{"compound": "InGaSSe", "system": "two-dimensional (2D) nanosheet, -0.5% in-plane biaxial strain", "method": "r2SCAN meta-GGA", "electron affinity [eV]": 4.05}
{"compound": "Ge2SbAlTe5", "space_group": "P3m1", "system": "P3m1 configuration, 10% heteroatomic pairs", "method": "rev-vdW-DF2", "mass density [g/cm^3]": 6.048, "nearest-neighbor distance averaged over all atoms [Å]": 2.883, "lattice parameter along the a axis [Å]": 4.136, "lattice parameter c [Å]": 34.55}
{"compound": "YIn2GaN4", "space_group": "I4/mmm", "method": "r2SCAN meta-GGA", "remark": "doubtful: it includes the strain energy of another functional's geometry", "formation energy per atom [eV/atom]": -0.44}
{"compound": "CaSrHf2O6", "space_group": "Pmm2", "method": "r2SCAN meta-GGA", "remark": "doubtful", "directionally averaged hole effective mass (harmonic mean) [m₀]": 1.755}
{"compound": "InGaAl8As10", "space_group": "Cm", "method": "DFT (PBE)", "conduction-band effective mass [m₀]": 0.09}
{"compound": "CuNiSeTe", "space_group": "Pmm2", "method": "rev-vdW-DF2", "N(E) within ~0.4 eV of E_F [states/eV per atom]": 0.856}
{"compound": "Ta5As4", "space_group": "I4/m", "method": "DFT (PBE)", "N(E) within ~0.2 eV of E_F [states/eV per atom]": 0.362}
{"compound": "TaNbCo4", "space_group": "F-43m", "system": "ε_[001] = +2%, uniaxial", "method": "DFT (PBEsol)", "mass density [g/cm^3]": 11.41, "nearest-neighbor distance averaged over all atoms [Å]": 2.472, "minimum first-shell distance around Nb [Å]": 2.748, "longest Nb–neighbour distance in the first coordination sphere [Å]": 2.889, "⟨ε_⊥⟩ [%]": -0.608}
{"compound": "double perovskite Ca2TiSiO6", "system": "biaxial ε_∥ = +3%, (001) plane", "method": "PET-OMat-S (machine-learned potential)", "strain energy E_s [meV/atom]": 19.58, "mean biaxial stress (tension positive) [GPa]": 9.423}
{"compound": "BiSbSeTe2", "system": "two-dimensional (2D) nanosheet", "method": "DFT (PBE)", "calculated bandgap energy [eV]": 0.71}
{"compound": "MnFe", "space_group": "P4/mmm", "system": "ε_[001] = +1.6%, uniaxial", "method": "DFT (PBEsol)", "remark": "doubtful", "calculated bandgap energy [eV]": 0.00}
{"compound": "Sn3SiGe4", "space_group": "P3m1", "system": "biaxial ε_∥ = -1.2%, (11-20) plane", "method": "DFT (PBEsol)", "lattice strain perpendicular to the (11-20) planes [%]": 0.681}
{"compound": "MnMo3", "space_group": "R-3m", "method": "DFT (PBE)", "formation energy per atom [eV/atom]": 0.11}
{"compound": "Sr6SiGeO2", "space_group": "Pmma", "system": "+2.4% biaxial strain in (001), no Poisson relaxation", "method": "SevenNet-0 (machine-learned potential)", "strain energy E_s [meV/atom]": 8.220, "mean biaxial stress (tension positive) [GPa]": 1.982}
{"compound": "In4As3Sb", "space_group": "Cm", "system": "biaxial ε_∥ = +2%, (001) plane", "method": "HSE06 hybrid DFT", "remark": "doubtful: the gap is so narrow that the bands may be crossed or inverted", "calculated bandgap energy [eV]": 0.08}
{"compound": "GeSe2", "space_group": "I-42d", "system": "ε_[001] = +1.5%, uniaxial", "method": "r²SCAN+D3(BJ)", "calculated lowest direct bandgap [eV]": 2.025, "observed": "unstrained GeSe2 (P21/c): band gap = 2.5 eV (crystalline)"}
{"compound": "Zr2TiNiSi4", "space_group": "Pm", "system": "biaxial ε_∥ = -1.5%, (100) plane", "method": "DFT (PBE)", "atomic volume [Å³/atom]": 15.4}
{"compound": "Al6C3N2", "space_group": "R-3m", "method": "MACE-MPA-0 (machine-learned potential)", "atomic volume [Å³/atom]": 11.5, "observed": "volume = 11.08 Å³/atom (diffraction)"}
{"compound": "InAl2Sb3", "space_group": "P3m1", "system": "P = 3 GPa", "method": "MACE-MPA-0+D3(BJ) (machine-learned potential)", "atomic volume [Å³/atom]": 29.2}
{"compound": "Ta4Ge3", "space_group": "C2/m", "method": "DFT (PBE)", "mass density [g/cm^3]": 12.45, "nearest-neighbor distance averaged over all atoms [Å]": 2.618, "lattice parameter along the a axis [Å]": 12.81, "b lattice parameter [Å]": 3.709, "lattice parameter c [Å]": 5.535, "∠(a, c) of the conventional cell [°]": 107.2}
{"compound": "NbO2", "space_group": "Pa-3", "method": "SevenNet-l3i5 (machine-learned potential)", "atomic volume [Å³/atom]": 11.2, "observed": "NbO2 (I41/a): volume = 11.59 Å³/atom (diffraction)"}
{"compound": "TiSiO4", "space_group": "P-3m1", "system": "lattice parameters set to GeSiO4 values", "method": "r2SCAN meta-GGA", "conduction-band effective mass [m₀]": 1.16}
{"compound": "ZrSiO4", "space_group": "R-3m", "system": "at 2 GPa", "method": "DFT (PBE)", "lattice parameter along the a axis [Å]": 5.494, "lattice parameter c [Å]": 30.86, "mass density [g/cm^3]": 2.264, "nearest-neighbor distance averaged over all atoms [Å]": 1.746, "minimum first-shell distance around Zr [Å]": 1.901, "longest Zr–neighbour distance in the first coordination sphere [Å]": 1.993, "observed": "ZrSiO4 (phase not stated) at ambient pressure: density = 4.69 g/cm³"}
{"compound": "TiNbSi4", "space_group": "F222", "system": "-3.6% biaxial strain in the (010) plane, other dimensions held", "method": "DFT (PBE)", "N(E) within ~0.2 eV of E_F [states/eV per atom]": 0.253, "strain energy E_s [meV/atom]": 63.27, "mean biaxial stress (tension positive) [GPa]": -21.00}